Simulation summary

compound; symmetry; system; method; cell volume per atom [A^3/atom]; experiment
Gd₆MnBi₂; P6̄2m; -; r2SCAN meta-GGA; 30; -
RhTeCl; P-3m1; -; r2SCAN+rVV10; 23; -
LiClO₃; P1; -; r2SCAN meta-GGA; 13; -
Nd₃Mn₄Rh₉B₂; P6/mmm; -; r2SCAN meta-GGA; 16; -
K2PdH6; Fm-3m; -; r2SCAN meta-GGA; 15; -
ScNi₄Sn; F4̄3m; -; r2SCAN meta-GGA; 13; volume 13.67 Å³/atom (diffraction)
KLaP₂Se₆; P2₁; -; r2SCAN+rVV10; 27; -
Li₃V₂O₅; P1̄; -; r2SCAN+U; 9; -
NaLaCuTe4; P4/nmm; -; r2SCAN meta-GGA; 29; -
Lu₂O₂IBr; Pmma; -; HSEsol; 22; -
CaUO₄; Cmmm; no spin; r2SCAN meta-GGA; 15; -
Hg₂PtI₆; P2₁/c; -; r2SCAN+rVV10; 37; -
Cu₂CrSe₄; I4̄2m; -; DFT (PBE); 24; -
Ca₅Ge₃; I4/mcm; -; r2SCAN meta-GGA; 27; volume 27.69 Å³/atom (diffraction)
Cs₂Si₂O₃S₂; Cmc2₁; -; r2SCAN+rVV10; 22; -
BaTh₂SeS₄; I4/mcm; -; HSE06+D3; 25; -